First-principles data

Compound; Symmetry; System; Functional; Remark; Result; measured
L10 CdPt; -; -; OFR2; -; "density of states within about 0.2 eV of the Fermi level 0.275 states/eV per atom; mean Fermi velocity 10.18 10⁵ m/s"; -
Mn-Au-Ga compound MnAu2Ga; Fm-3m, no. 225; +1.2% strain applied along the [110] axis; PBEsol; doubtful: a reported test of magnetic order or of stability may not show what is said of it; energy relative to the unstrained cell -0.103 meV/atom; -
Nb-Pt compound NbPt; P4/mmm, no. 123; -; MACE-MPA-0 (machine-learned potential); -; "elastic constant C44 128.9 GPa; Poisson's ratio (Hill average) 0.305; longitudinal speed of sound in a polycrystal 5.174 km/s; transverse speed of sound in a polycrystal 2.740 km/s; elastic Debye temperature 358.1 K"; -
BaIn2; Imma; -; HSE06; -; energy of formation -0.59 eV per atom; -
Al2PAs; C2/m; on the lattice of Ga2PAs; TPSSh; -; computed band gap 0.90 eV; -
BeAg2GeSe4; I-42m; -; r2SCAN; doubtful: the gap is so narrow that the bands may be inverted; mean electron mass 0.08 electron masses; -
rock-salt BaTe; -; -; PET-MAD-S 1.6+D3(BJ) (machine-learned potential); -; volume 42.8 Å³ per atom; volume = 42.62 Å³/atom (diffraction)
Cd2HgZnS4; Pmm2; -; Stillinger-Weber (force field); -; "shear modulus (Hill average) 30.96 GPa; Young's modulus (Hill average) 80.16 GPa; highest zone-centre vibration of the computed cell 434.4 cm⁻¹; Poisson's ratio (Hill average) 0.294; longitudinal speed of sound in a polycrystal 4.412 km/s; transverse speed of sound in a polycrystal 2.382 km/s"; -